Computed values

According to optB88-vdW, hexagonal Xe (xenon) [P6₃/mmc] (4 GPa) has an enthalpy relative to the fcc structure of -0.32 meV/atom.
At the DFT-r2SCAN level, tetragonal Cr₅Ir [P4/mmm] (2 GPa) (remark: doubtful) shows a calculated band gap of 0.00 eV.
At the DFT (LDA) level, hexagonal Na₂S₄TaV [P6̄] (remark: doubtful: it includes the strain energy of another functional's geometry) shows an energy relative to the P-6m2 order of -0.513 meV/atom.
According to DFT-HSE06, monoclinic zinc tungsten oxide has a lattice constant a of 4.704 Å, a lattice constant b of 5.744 Å, a lattice constant c of 4.930 Å, a density of 7.810 g/cm³, a mean distance to the nearest neighbour of 1.870 Å and a β of the conventional cell of 90.79 °. In the lab, ZnWO4 (P2/c) shows a = 4.699, b = 5.729, c = 4.937 Å (single crystal, 293 K, single-crystal X-ray diffraction, on the paper's own axes) and a density of 7.8 g/cm³ (experimental density).
At the DFT-HSE06 level, triclinic NbO₁₀Ta₃ [P1] ([100] axis strained uniaxially by -3%) shows a calculated smallest direct gap of 4.569 eV.
According to r2SCAN+D3(BJ), rhombohedral ZrS₂ (zirconium disulphide) [R3̄m] has a shear modulus (Hill average) of 19.93 GPa, a Young's modulus (Hill average) of 50.79 GPa, an elastic constant C11 of 140.4 GPa, an elastic constant C12 of 28.69 GPa and an elastic constant C13 of 10.34 GPa.
According to DFT-r2SCAN, tetragonal Fe₂NiSn [P4/mmm] (constrained to the Ir₂NiSn lattice) has a mean distance to the nearest neighbour of 2.720 Å and a mean distance from the Fe site to its 12 nearest neighbours of 2.746 Å.
According to DFT-PBEsol, orthorhombic CaHLi₂P [Cmcm] has a mean electron mass of 0.99 electron masses.
According to DFT-PBEsol, cubic GeLiLuPt [F4̄3m] has an energy of formation of -0.85 eV per atom.
At the rSCAN level, Ru4Si3Ge [R3] shows a calculated band gap of 0.23 eV.
According to G0W0+BSE, ZnH12TeO9 [R3] has a binding energy of the lowest direct exciton of 1.610 eV, an energy of the lowest bright exciton of 5.604 eV and a refractive index at 589 nm with excitons of 1.696.
According to PET-OMat-S (machine-learned potential), trigonal Cd₄HgTe₆Zn [P3m1] ([0001] axis strained uniaxially by +2%) has a volume of 35.7 Å³ per atom.
At the DFT-HSE06 level, hexagonal Al₂B₆Cd [P6/mmm] shows a calculated band gap of 0.00 eV.
According to DFT-HSE06, YScNb3C4 [Cm] (+2.4% biaxial strain in the (001) plane) has a calculated band gap of 0.00 eV.
According to DFT-PBEsol, tetragonal Ir₂Mg₂NbTiZn₂ [P4̄m2] has a bulk modulus of 157 GPa.
At the DFT-PBEsol level, orthorhombic CuZn₇ [Fmmm] (biaxial ε∥ = -3%, (010) plane) shows a volume of 13.2 Å³ per atom.
At the PET-OMat-S (machine-learned potential) level, tetragonal Au₄CoY₅ [P4/mmm] shows an energy of formation of -0.73 eV per atom.
At the DFT-HSE06 level, rhombohedral Cd₂Hg₃S₅ [R3m] ([11̄00] axis strained uniaxially by +2.4%) shows a calculated smallest direct gap of 0.877 eV, an energy relative to the unstrained cell of 2.632 meV/atom and a uniaxial stress, positive in tension of 1.313 GPa.
According to PET-OMat-S (machine-learned potential), KYFeCl6 [P312] (remark: without LO-TO splitting) has a top optical phonon of 257 cm⁻¹.
At the DFT-r2SCAN level, tetragonal Co₈Ge₄Li₃Zn [I4/mmm] shows a volume of 11.2 Å³ per atom.
At the WC level, hexagonal C₃GaNb₄ [P6₃/mmc] (biaxial ε∥ = +1.6%, (0001) plane) shows a density of states within about 0.4 eV of the Fermi level of 0.314 states/eV per atom.
At the LAK level, tetragonal NiPtRu₄Ta₂ [P4/mmm] (remark: doubtful: it includes the strain energy of another functional's geometry) shows an energy of formation of -0.37 eV per atom.
At the DFT-PBEsol level, rutile vanadium(IV) oxide (+4.5% [001]/[100] shear strain) shows a net moment of 0.33 μB per atom.
According to DFT-HSE06, Rh5Cu2 [Immm] has a density of states within about 0.2 eV of the Fermi level of 0.775 states/eV per atom.